First-principles data

optB86b-vdW predicts that K$_2$B$_4$O$_7$ [P-1, no. 2] has a cell length a of 6.502 angstrom, a lattice constant b of 9.546 angstrom, a c-axis length of 10.410 angstrom, a lattice angle α of 89.45 degrees, a unit cell parameter beta of 77.17 degrees and a γ of 78.69 degrees. r²SCAN gives hcp Gd [P6$_3$/mmc, no. 194] a cell length a of 3.639 angstrom and a c-axis length of 5.908 angstrom. Measurements on it find a = 3.634, c = 5.781 Å (α, hP2, 298 K). HSE predicts that cubic TiBr$_4$ has a cell length a of 12.319 angstrom. When it is measured, a = 11.27 Å (D1_1 (SnI4 type), diffraction). optB88-vdW gives antifluorite Na2Se [Fm-3m] a cell length a of 6.798 angstrom. In experiments on it, a = 6.809 Å (antifluorite). r²SCAN gives chalcopyrite AgAlS$_2$ a cell length a of 5.726 angstrom. Experiment gives AgAlS2 (I-42d) a = 5.707, c = 10.28 Å (chalcopyrite, 298 K). r²SCAN predicts that RbTiO(AsO4) [Pna21] has a cell length a of 13.274 angstrom, a lattice constant b of 6.700 angstrom and a c-axis length of 10.761 angstrom. When RbTiO(AsO4) (Pna21) is measured, a = 13.261, b = 6.679, c = 10.769 Å (295 K, diffraction, on the paper's own axes). B3LYP gives CaMg2 [P63/mmc] a cell length a of 6.210 angstrom and a c-axis length of 10.261 angstrom. In experiments on it, a = 6.271, c = 10.17 Å. GGA-PBEsol predicts that tetragonal SrC$_2$ has a cell length a of 4.050 angstrom and a c-axis length of 6.744 angstrom. In the lab, it shows a = 4.121, c = 6.755 Å (tetragonal, CaC2 type). optB86b-vdW predicts that orthorhombic Mo$_2$C has a cell length a of 4.729 angstrom, a lattice constant b of 6.042 angstrom and a c-axis length of 5.204 angstrom. Measurements on it find a = 4.733, b = 6.029, c = 5.205 Å (orthorhombic beta phase, 300 K, Pbcn setting, powder XRD, on the paper's own axes). BLYP predicts that RbAuCl4 [C2/c] has a cell length a of 13.148 angstrom, a lattice constant b of 6.181 angstrom, a c-axis length of 10.843 angstrom and a unit cell parameter beta of 102.89 degrees. In the lab, it shows b = 5.902 Å (crystal structure determination, on the paper's own axes). GGA-PBEsol predicts that orthorhombic LiGaSe$_2$ has a cell length a of 6.845 angstrom, a lattice constant b of 8.241 angstrom and a c-axis length of 6.549 angstrom. In the lab, it shows a = 6.832, b = 8.237, c = 6.535 Å (diffraction, on the paper's own axes). B3LYP gives NaCl-type SrTe a cell length a of 6.792 angstrom. In experiments on it, a = 6.65 Å (rock salt). vdW-DF3-opt2 gives Na2Ti2Sb2O [I4/mmm] a cell length a of 4.110 angstrom and a c-axis length of 16.635 angstrom. Measurements on it find a = 4.153, c = 16.56 Å (diffraction). r²SCAN0 predicts that Pd$_2$ZrSn [Fm-3m, no. 225] has a cell length a of 6.559 angstrom. Experimentally, Pd2ZrSn (Fm-3m) has a = 6.561 Å (cubic MnCu2Al-type full Heusler, 300 K, powder XRD). HSEsol predicts that wittichenite BiCu$_3$S$_3$ has a cell length a of 6.620 angstrom, a lattice constant b of 7.675 angstrom and a c-axis length of 10.345 angstrom. Experiment gives BiCu3S3 (P212121) a = 6.716, b = 7.723, c = 10.395 Å (diffraction, on the paper's own axes). vdW-DF3-opt2 predicts that H4B2O4 [P21/c] has a cell length a of 7.207 angstrom, a lattice constant b of 7.615 angstrom, a c-axis length of 6.918 angstrom and a unit cell parameter beta of 114.81 degrees. GGA-PBEsol gives green phase BaSm$_2$CuO$_5$ a cell length a of 12.280 angstrom, a lattice constant b of 5.716 angstrom and a c-axis length of 7.247 angstrom. Experimentally, BaSm2CuO5 (Pnma) has a = 12.405, b = 5.744, c = 7.283 Å (diffraction, on the paper's own axes). vdW-DF-cx predicts that tetragonal TlSe has a cell length a of 7.942 angstrom and a c-axis length of 7.009 angstrom. Measurements on it find a = 8.036 Å (B37 type, X-ray diffraction). r²SCAN0 predicts that KOH [P2$_1$/c, no. 14] has a cell length a of 5.605 angstrom, a lattice constant b of 3.947 angstrom, a c-axis length of 7.805 angstrom and a unit cell parameter beta of 110.86 degrees. In experiments on it, a = 5.947 Å (77 K, neutron powder diffraction, on the paper's own axes). GGA-PBE predicts that BSb [F-43m, no. 216] has a cell length a of 5.272 angstrom. BEEF-vdW gives B2 TiNi [Pm-3m] a cell length a of 3.019 angstrom. When TiNi (Pm-3m) is measured, a = 3.01 Å (CsCl type). vdW-DF2 gives beta-FeSO$_4$ a cell length a of 8.899 angstrom, a lattice constant b of 6.981 angstrom and a c-axis length of 4.900 angstrom. Experimentally, FeSO4 (Pnma) has a = 8.704, b = 6.801, c = 4.787 Å (293 K, diffraction, on the paper's own axes). revPBE+D3 gives C14 NbMn$_2$ a cell length a of 4.755 angstrom and a c-axis length of 7.814 angstrom. In the lab, it shows a = 4.86, c = 7.96 Å (MgZn2 type (C14)). LAK predicts that β-K3AlF6 [I4/m] has a cell length a of 13.174 angstrom and a c-axis length of 8.524 angstrom. RPBE predicts that skutterudite CoAs$_3$ has a cell length a of 8.325 angstrom. Experiment gives CoAs3 (Im-3) a = 8.189 Å (skutterudite, X-ray diffraction). GGA-PBE predicts that Co$_2$B [I4/mcm, no. 140] has a cell length a of 4.952 angstrom and a c-axis length of 4.263 angstrom. In experiments on Co2B (I4/mcm), a = 5.016, c = 4.221 Å (C16 type). r²SCAN+D4 predicts that LiI [Fm-3m, no. 225] has a cell length a of 5.985 angstrom. Measurements on LiI (Fm-3m) find a = 6.06 Å (rock salt, X-ray diffraction). HSEsol predicts that ZnMoO$_4$ [P-1, no. 2] has a cell length a of 6.926 angstrom, a lattice constant b of 8.279 angstrom, a c-axis length of 9.670 angstrom, a lattice angle α of 96.54 degrees, a unit cell parameter beta of 107.12 degrees and a γ of 101.88 degrees. B3LYP predicts that SnNb2O6 [C2/c] has a cell length a of 17.361 angstrom, a lattice constant b of 4.923 angstrom, a c-axis length of 5.678 angstrom and a unit cell parameter beta of 92.09 degrees. When SnNb2O6 (C2/c) is measured, a = 17.12 Å (film, 20 nm, X-ray diffraction, on the paper's own axes). GGA-PBEsol gives LaAu [Pnma, no. 62] a cell length a of 7.518 angstrom, a lattice constant b of 4.803 angstrom and a c-axis length of 5.861 angstrom. Experiment gives LaAu (Pnma) a = 7.605 Å (single crystal, 295 K, single-crystal X-ray diffraction, on the paper's own axes). r²SCAN-L gives η-TiNi$_3$ a cell length a of 5.082 angstrom and a c-axis length of 8.282 angstrom. When it is measured, a = 5.11, c = 8.32 Å (DO24). BEEF-vdW gives covellite CuS [P6$_3$/mmc, no. 194] a cell length a of 3.843 angstrom and a c-axis length of 16.678 angstrom. In experiments on it, a = 3.79, c = 16.38 Å (covellite type (B18)).